r²SCAN run on NaRhS2 (space group P-3m1) finished: theoretical direct gap E_g,dir = 1.365 eV
r²SCAN run on indium gallium zinc oxide (InGaZnO₄) (space group R3m, #160) finished: theoretical direct gap E_g,dir = 1.724 eV; vs lab value: InGaZnO4 (R-3m): band gap 3.5 eV (single crystal)
HISS+SOC run on Cs2SnCl3Br (space group I4mm), (100) surface, 13.7 Å film finished: theoretical direct gap E_g,dir = 2.725 eV
HSE run on bismuth indium selenide (BiInSe₃) (space group Pnma, #62), (010) slab, 8.2 Å slab finished: theoretical direct gap E_g,dir = 2.248 eV
HSE run on ZnCdGe₂O₆ (space group C2/c, #15) finished: theoretical direct gap E_g,dir = 4.102 eV
r²SCAN+SOC run on IrPTe (space group Pbca, #61) finished: theoretical direct gap E_g,dir = 1.208 eV
HSEsol run on (100) Al₂BP₂As surface (space group I4̄m2, #119), 9.1 Å slab finished: theoretical direct gap E_g,dir = 1.160 eV
LDA run on Cs2PdTe2 (space group Immm) finished: theoretical direct gap E_g,dir = 1.205 eV
r²SCAN run on ZnInAsSe (space group R3m), (11-20) surface, 12.5 Å film finished: theoretical direct gap E_g,dir = 1.406 eV
HSEsol run on magnesium zirconium nitride (MgZrN₂), thin (001)-oriented layer, film thickness ca. 11 Å, Miller–Bravais indices {11-20} in the hexagonal parent, Ca substitution at the outermost Mg positions finished: theoretical direct gap E_g,dir = 2.163 eV
HSE run on gallium tin telluride (Ga₂SnTe) (space group I4̄2d, #122), (110) slab, 10.9 Å slab finished: theoretical direct gap E_g,dir = 1.023 eV
HSE06+D3 run on InSbSe (space group Cm, #8) finished: theoretical direct gap E_g,dir = 1.926 eV
HSE run on cesium lead bromide (Cs₂PbBr₄) (space group C2/m, #12), (100) slab, 12.5 Å slab finished: theoretical direct gap E_g,dir = 4.081 eV
HISS run on Li2O (space group P42/mnm), (001) surface, 4.6 Å film finished: theoretical direct gap E_g,dir = 4.776 eV
GGA-PBEsol run on potassium sodium copper telluride (KNaCu₂Te₂) (space group P3̄m1, #164), (112̄0) slab, 8.8 Å slab finished: theoretical direct gap E_g,dir = 1.558 eV
SCAN run on (100) Mg₅STe₄ surface (space group I4̄m2, #119), 9.0 Å slab (remark: doubtful: the cells may differ in a second way, such as a distortion that only some of them made, so their differences needn't come from the stated change) finished: theoretical direct gap E_g,dir = 2.922 eV
r²SCAN+D4 run on ThCuPO (space group P4/nmm), (100) surface, 3.9 Å film (remark: doubtful: the gap is so narrow that the bands may be crossed or inverted) finished: theoretical direct gap E_g,dir = 0.094 eV
WC run on AgCl (space group R3m), (11-20) surface, 10.4 Å film finished: theoretical direct gap E_g,dir = 1.701 eV; vs lab value: bulk AgCl (Fm-3m): smallest direct gap 5.15 eV (single crystal, direct transition at zone centre)
SCAN+rVV10 run on Ga5PAs4 (space group I-4m2) finished: theoretical direct gap E_g,dir = 0.866 eV; vs lab value: GaP0.2As0.8 (alloy, F-43m): band gap 1.67 eV (polycrystal, 1e+17 carriers per cm³, 300 K, direct, electroreflectance)
GGA-PBEsol run on Al₂In₃As₃Sb₂ (space group Imm2, #44) (remark: doubtful: the gap is so narrow that the bands may be crossed or inverted) finished: theoretical direct gap E_g,dir = 0.141 eV
HSE run on LaSnSbO6 (space group P312), (11-20) surface, 10.7 Å film finished: theoretical direct gap E_g,dir = 4.064 eV
HSE03 run on (100) Be₂SrPAs surface (space group I4mm, #107), 3.7 Å slab (remark: doubtful: the cells may differ in a second way, such as a distortion that only some of them made, so their differences needn't come from the stated change) finished: theoretical direct gap E_g,dir = 1.906 eV
HISS run on (010) GaAgSTe surface (space group Cc, #9), 12.7 Å slab finished: theoretical direct gap E_g,dir = 2.535 eV
HISS run on lanthanum scandium oxide (LaScO₃) (space group P6̄m2, #187), (112̄0) slab, 17.8 Å slab finished: theoretical direct gap E_g,dir = 3.093 eV; vs lab value: bulk LaScO3 (Pnma): band gap 6.0 eV (onset of optical conductivity)
HSE run on tin germanide (SnGe₅) (space group P2₁/m, #11), (010) slab, 6.2 Å slab, dangling bonds saturated with H finished: theoretical direct gap E_g,dir = 2.039 eV
HSE06+D3(BJ) run on Bi₂Sb₄S₄Te₅ (space group Cm, #8), freestanding sheet, 1-layer finished: theoretical direct gap E_g,dir = 1.108 eV, harmonic mean of the directional hole effective masses = 0.296 m0
LDA run on (112̄0) Pb₂K₂AsSb surface (space group P3m1, #156), 8.8 Å slab finished: theoretical direct gap E_g,dir = 0.511 eV
HSE run on indium gallium aluminum antimonide (In₂GaAl₂Sb₅) (space group I4̄m2, #119) finished: theoretical direct gap E_g,dir = 1.001 eV
HSE run on strontium zinc chloride (SrZnCl₄) (space group I4₁/a, #88), (001) slab, 10.7 Å slab finished: theoretical direct gap E_g,dir = 5.923 eV
HSE run on strontium scandium oxide (Sr₂Sc₂O₅) (space group C2/m, #12), (110) slab, 7.7 Å slab finished: theoretical direct gap E_g,dir = 3.942 eV
HSEsol run on B-Ta2O5 (space group C2/c), (001) surface, 5.4 Å film finished: theoretical direct gap E_g,dir = 4.248 eV; vs lab value: bulk Ta2O5 (Amm2): band gap 4.0 eV (powder, diffuse reflectance)
GW (G0W0@PBE) run on (100) Ti₂HfSiO₈ surface (space group Cmm2, #35), 9.6 Å slab finished: theoretical direct gap E_g,dir = 3.479 eV